In the lab, unstrained Si3N4 (P63/m) shows an electronic permittivity of 4. β-silicon nitride (-2.4% biaxial strain in the (10-10) plane) was studied in r²SCAN, where its ⟨ε∞⟩ equals 3.995.
Within GGA-PBEsol, ordered In0.5Al0.5P0.5As0.5 (Pmm2, no. 25) (remark: doubtful) is found to have a ⟨ε∞⟩ of 10.65 and a mean long-wavelength refractive index of 3.264.